1. rhombohedral Al2O3(11-20) slab (space group R-3), 7.2 Å thick film: GGA-PBEsol valence band maximum below the vacuum level 7.29 eV
2. CdSe, (10-10) thin film, about 11 Å thick, with tellurium in place of the outermost selenium: HSE valence band maximum below the vacuum level 5.53 eV
3. MgGeAs2 (space group I-42d), (110) surface, 4.2 Å film: GGA-PBEsol valence band maximum below the vacuum level 5.41 eV
4. orthorhombic ScAlN2(010) slab (space group Pna2_1), 13.7 Å thick film: HSE valence band maximum below the vacuum level 5.32 eV
5. hafnon (HfSiO4), (110) surface plane, 4.7 Å thick film: LDA valence band maximum below the vacuum level 8.11 eV
6. zinc-blende SiGe (space group F-43m), (110) surface, 6.0 Å film, hydrogen-capped: GGA-PBE valence band maximum below the vacuum level 4.75 eV
7. chalcopyrite CuInSe2 (space group I-42d), (110) surface, 10.2 Å film: LDA valence band maximum below the vacuum level 5.14 eV; vs observed: CuInSe2 (I-42d): ionisation energy 5.65 eV (single crystal, (011) face, photoelectron spectroscopy)
8. Li2O (space group Fm-3m), (111) surface, 15.9 Å film: PBE+D3(BJ) valence band maximum below the vacuum level 3.88 eV
9. trigonal MgZnSSe(11-20) slab (space group P3m1), 8.1 Å thick film: LDA valence band maximum below the vacuum level 6.25 eV
10. alpha-SnSe (space group Pnma), two-dimensional crystal, number of layers: 4: optB88-vdW valence band maximum below the vacuum level 4.61 eV; vs observed: SnSe (orthorhombic (GeS-type, Pnma)): ionisation energy 4.92 eV ((100) face, XPS secondary cut-off)
11. Ge5Sn (space group P3m1), (11-20) surface, 8.2 Å film, hydrogen-capped: GGA-PBEsol valence band maximum below the vacuum level 4.44 eV
12. trigonal Sn3Ge(11-20) slab (space group P3m1), hydrogen-terminated film, 4.5 Å thick: LDA valence band maximum below the vacuum level 5.46 eV
13. AlN(10-10) slab, 8.1 Å thick film: PBE+D3(BJ) valence band maximum below the vacuum level 5.71 eV; vs observed: AlN (P63mc): ionisation energy 9.5 eV (air-exposed epitaxial film, unchanged after sputter and anneal, synchrotron ARUPS)
14. monoclinic InBr3 (space group C2/m), two-dimensional crystal, number of layers: 2: PBEsol+D3 valence band maximum below the vacuum level 7.22 eV
15. InGa2N3 (space group Cmc21), (100) surface, 5.0 Å film: PW91 valence band maximum below the vacuum level 5.87 eV
16. monoclinic SnGeS2Se2 (space group Pm), two-dimensional crystal, 1 monolayer: LDA (remark: doubtful) valence band maximum below the vacuum level 6.29 eV